{"formula": "SnPd3", "sg": "P-6m2, No. 187", "case": "biaxially strained by +1.2% in the (0001) plane", "xc": "DFT-LDA", "lattice parameter a [Å]": 3.040, "c-axis lattice parameter [Å]": 8.181, "crystallographic density Dx [g/cm³]": 11.11, "average nearest-neighbor distance [Å]": 2.678, "smallest first-neighbour distance of palladium [Å]": 2.660, "longest Pd–neighbour distance in the first coordination sphere [Å]": 3.040}
{"formula": "beta-RuTa", "measured": "volume 16.19 Å³/atom (diffraction)", "xc": "DFT (PBEsol)", "cell volume per atom [A^3/atom]": 15.5}
{"formula": "Co3Fe5", "sg": "C2/m, No. 12", "case": "biaxially strained by -1.2% in the (001) plane", "xc": "MEAM (force field)", "E_strain [meV per atom]": 3.627, "average in-plane stress (tensile positive) [GPa]": -4.240}
{"formula": "AlGa2PAs2", "sg": "C2, No. 5", "case": "biaxially strained by +2.25% in the (001) plane", "xc": "DFT (PBEsol)", "longest As–neighbour distance in the first coordination sphere [Å]": 2.473, "(001) out-of-plane strain [%]": -2.157}